Simulation summary

Q: What does r2SCAN+rVV10 give for Rb8HBr3Cl4 (space group R-3m, #166)?
A: The formation energy relative to the convex hull is 19 meV per atom, the cohesive energy is 3.07 eV/atom and the volumetric mass density is 3.04 g cm⁻³.

Task: estimate the r2SCAN+rVV10 result for La2PdS3 (space group C2/c, #15).
Answer: minimum Pd–S interatomic distance 2.33 angstrom and minimum La–S interatomic distance 2.87 angstrom

Task: estimate the r2SCAN meta-GGA result for FeRu (space group P4/mmm, #123).
Answer: L* (CIELAB colour) 83, color coordinate a* 1, CIELAB b* (+ yellow, − blue) 0.00 and metric chroma C*_ab 1

Q: What does r2SCAN+rVV10 shifted to the HSE06 gap give for C4H10Cl2CuN2O4 (space group C2/c, #15)?
A: The refractive index along the b axis at 589 nm is 1.63, the refractive index at 589 nm in a direction 8° from the a axis is 1.65 and the refractive index n for 589 nm light polarised almost normal to the a–b plane is 1.75.

Task: estimate the r2SCAN meta-GGA result for YNiGa2Al4 (space group P4/mmm, #123).
Answer: mean Y Bader volume 16.6 Å^3, mean Ni Bader volume 29.8 Å^3, mean Ga Bader volume 27.2 Å^3 and mean Al Bader volume 9.1 Å^3

Task: estimate the r2SCAN meta-GGA result for Y2Mg3Au4 (space group P-3m1, #164).
Answer: reflectivity (450 nm) 49 %, reflectivity (550 nm) 62 %, reflectivity (633 nm) 67 % and reflectivity (650 nm) 68 %

Q: What does r2SCAN meta-GGA give for SrAu3In3 (space group Pmmn, #59)?
A: The optical absorption per unit volume of a small spherical particle in water between 400 and 700 nm is 18 μm²/μm³ and the optical absorption per unit volume of a small spherical particle in water between 700 and 1350 nm is 3.5 μm²/μm³.

Task: estimate the r2SCAN meta-GGA result for ordered NiGe0.5Si0.5 (space group Pmc21, #26).
Answer: single-crystal elastic constant C44 128 GPa, single-crystal elastic constant C55 128 GPa and single-crystal elastic constant C66 95.6 GPa

Task: estimate the r2SCAN+rVV10 result for C4H12N6 (space group P21/c, #14).
Answer: atomic volume 7.4 Å³/atom
Experimentally, it has a volume of 7.92 Å³/atom (295 K, diffraction).

Task: estimate the r2SCAN meta-GGA result for AgCu4F8 (space group C2/m, #12).
Answer: atomic volume 14.8 Å³/atom

Task: estimate the r2SCAN + spin-orbit coupling result for Fr2KGdAt6 (space group Fm-3m, #225).
Answer: m_orb(Gd) for M ∥ a 0.059 Bohr magnetons

Q: What does r2SCAN meta-GGA give for NiIr2Ge3 (space group R-3c, #167)?
A: The Bader partial charge averaged over Ni sites is -0.02 e, the Bader partial charge averaged over Ir sites is -0.73 e and the Bader partial charge averaged over Ge sites is 0.50 e.

Q: What does r2SCAN meta-GGA give for Zr2Ni9Zn (space group P4/mmm, #123)?
A: The L* (CIELAB colour) is 83, the color coordinate a* is 2, the CIELAB b* (+ yellow, − blue) is 1 and the metric chroma C*_ab is 2.

Task: estimate the r2SCAN meta-GGA result for TiNbCr4 (space group F-43m, #216).
Answer: free-carrier plasma energy without interband screening 4.50 eV, ħω of the lowest plasmon 10.34 eV, localised surface plasmon Q factor (−ε_1/ε_2) for 633 nm light 0.01, solar energy absorption of an opaque layer 37 %, luminous transmittance of a 10 nm thick film 9 % and absorptive part ε_2 of the interband dielectric function averaged from 800 to 2500 nm 33

Q: What does r2SCAN+rVV10 give for Eu(NO3)3 (space group P21/c)?
A: The single-crystal elastic constant C44 is 5.8 GPa, the single-crystal elastic constant C55 is 10.1 GPa, the single-crystal elastic constant C66 is 11.4 GPa, the single-crystal elastic constant C15 is -2.5 GPa, the single-crystal elastic constant C25 is -3.9 GPa and the single-crystal elastic constant C35 is -3.8 GPa.

Q: What does r2SCAN+rVV10 give for Cd4Te3S (space group Pmm2)?
A: The energy separation between the two highest valence bands is 0.06 eV.